Computed values

Task: estimate the r2SCAN result for the (10-10) surface of La3NiInS7 (space group P63) (ending in half a plane of Ni over S).
Answer: filled surface-state level above E_v 0.14 eV, onset of empty surface states below the bulk CB edge 0.55 eV and mean tensile surface stress (τ_11 + τ_22)/2 -0.3 N/m

Q: What does HSE06 give for InSbTe₃ (space group Pnma)?
A: The calculated monolayer band gap is 1.21 eV.

Task: estimate the r2SCAN result for the ScFe₂Si₂(011) surface (space group Pbcm) (Sc-terminated, with Si beneath).
Answer: outward displacement of the outermost Sc atoms relative to the slab centre -0.01 Å

Task: estimate the r²SCAN with HSE06 band edges result for an O vacancy defect in Sr₂InTaO₆ (space group P2₁/c) (lattice site 4e (0.33, 0.23, 0.04), growth environment where the defect forms most readily) (remark: further charges may be stable).
Answer: formation energy ΔE_f with the Fermi level at the center of the bandgap 1.35 eV

Task: estimate the r2SCAN result for the Ba₆PdCu(0001) surface (space group P3̄1c) (terminated by half a plane of Cu, with 3 Ba beneath).
Answer: mean tensile surface stress (τ_11 + τ_22)/2 -0.1 N/m

Q: What does HSE06 give for Ba on Hf's site next to N on O's site in monoclinic HfO2 (space group P21/c)?
A: The charge-state transition level (2+/−) referenced to the VBM is 1.99 eV, the charge-state transition level (2+/−) under the CBM is 3.70 eV, the charge-state transition level (−/3−) referenced to the VBM is 3.14 eV and the charge-state transition level (−/3−) under the CBM is 2.54 eV.

Q: What does r2SCAN give for the CeRhAs(101) surface (space group Pnma) (As-terminated, with Rh beneath)?
A: The E_vac − E_F is 3.88 eV.

Q: What does r²SCAN with HSE06 band edges give for a H interstitial in bismuth orthoarsenate (space group P2₁/c)?
A: The zero-phonon line (ZPL) for hole capture at q = -1 is 3.34 eV and the Franck–Condon shift for hole capture at charge -1 is 2.78 eV.

Q: What does DD-RSH-CAM give for I on Te's site in Bi3SbTe6 (space group R-3m) (site 3a at 0 0 0)?
A: The charge-state transition level (+/0) referenced to the VBM is 0.55 eV and the charge-state transition level (+/0) under the CBM is 0.00 eV.

Task: estimate the PBE0 result for a defect pair of a Zr vacancy defect and a substitutional W impurity at the Hf site in ordered Hf₀.₅Zr₀.₅O₂ (space group Pc) (ordered alloy structure) (remark: a level of W_Hf–v_Zr may be missing).
Answer: charge-state transition level (0/2−) referenced to the VBM 2.02 eV, charge-state transition level (2−/3−) referenced to the VBM 4.08 eV and charge-state transition level (3−/4−) referenced to the VBM 4.78 eV

Task: estimate the HSE06 result for a substitutional Y impurity at the W site in tungstia (space group P2₁/c).
Answer: charge-state transition level (2+/+) referenced to the VBM 0.74 eV, charge-state transition level (2+/+) under the CBM 2.32 eV, charge-state transition level (+/0) referenced to the VBM 0.88 eV and charge-state transition level (+/0) under the CBM 2.19 eV

Task: estimate the r2SCAN result for V2P (space group Pnma).
Answer: formation enthalpy -0.87 eV/atom

Q: What does PBE0 give for a defect pair of a substitutional S impurity at the O site and a substitutional Al impurity at the Si site in alpha-quartz silicon(IV) oxide (space group P3₂21) (remark: Al_Si–S_O(+3) may not be converged)?
A: The charge-state transition level (3+/2+) referenced to the VBM is 0.86 eV.

Q: What does r2SCAN give for the (111) surface of ScPd2Ga (space group Fm-3m) (ending in half a plane of Pd over Ga)?
A: The E_vac − E_F is 4.47 eV.

Task: estimate the r²SCAN with HSE06 band edges result for C on O's site in SrWO4 (space group P4/nbm).
Answer: 300 K emission peak width (FWHM) for capture of a CBM electron by the +1 charge state 0.69 eV

Task: estimate the r²SCAN with HSE06 band edges result for Al on Mg's site in BaMg5As4 (space group P-3m1) (site 2d at 1/3 2/3 0.21, in the growth that favours it most).
Answer: formation energy (charge +1, Fermi level at VBM) -0.79 eV and formation energy (charge 0, Fermi level at VBM) 0.57 eV

Task: estimate the r²SCAN+U result for monoclinic manganese(II) metavanadate.
Answer: cell volume per atom 11.3 A^3/atom
In experiments on it, the volume is 11.39 Å³/atom (diffraction).

Q: What does r2SCAN give for aluminum dissolved at low concentration in Ti₄BN₂ (space group Cmcm) (remark: it replaces B)?
A: The enthalpy of solution at saturation is 1.28 eV and the volume change is 10.1 Å³ per solute atom.

Q: What does r²SCAN with HSE06 band edges give for a substitutional Eu impurity at the Ca site in ordered Sr₀.₇₅Ca₀.₂₅HfO₃ (space group Pm) (remark: Its formation energy is below zero at every Fermi level, so either the crystal takes up this defect in bulk, or a competing phase that would limit it isn't listed)?
A: The unpaired electron count at charge +1 is 6 and the unpaired electron count at charge 0 is 7.

Task: estimate the r2SCAN result for TaNb3Ru4 (space group P4/mmm).
Answer: nearest-neighbour Nb–Ru distance 2.67 Å and nearest-neighbour Ta–Ru distance 2.67 Å

Task: estimate the r²SCAN with HSE06 band edges result for N on Al's site in GaAl3N4 (space group Pmn21) (site 2a at 0 0.83 0.5).
Answer: zero-phonon line for electron capture in charge state +1 2.58 eV, Franck–Condon relaxation energy on electron trapping by the +1 charge state 0.77 eV, mean energy of the phonons coupled to electron capture by a center of charge +1 63 meV, classical energy barrier to non-radiative electron capture by the defect in charge state +1 1.08 eV, photoluminescence peak energy for radiative recombination of a conduction-band electron with the defect in charge state +1 1.82 eV and 300 K emission peak width (FWHM) for capture of a CBM electron by the +1 charge state 0.57 eV

Task: estimate the r²SCAN with HSE06 band edges result for lakargiite (calcium zirconium trioxide).
Answer: p-type doping limit above the VBM 1.75 eV and depth of the n-type pinning level below E_C 0.23 eV

Task: estimate the r²SCAN+rVV10 with HSE06 band edges result for a substitutional Eu impurity at the Mg site in MgSnAsP (space group I2₁2₁2₁) (growth conditions most conducive to defect formation).
Answer: formation energy (charge +2, Fermi level at VBM) 1.64 eV, formation energy (charge +1, Fermi level at VBM) 1.20 eV, formation energy (charge 0, Fermi level at VBM) 1.72 eV and formation energy (charge -1, Fermi level at VBM) 3.99 eV

Task: estimate the r2SCAN result for the (111) surface of B20 CoSi (space group P213) (ending in Co over 3 Si and, on the other side, ending in Si over 3 Co).
Answer: surface energy γ̄ (mean of top and bottom surfaces) 2.53 J/m² and mean tensile surface stress τ (in-plane average) 2.3 N/m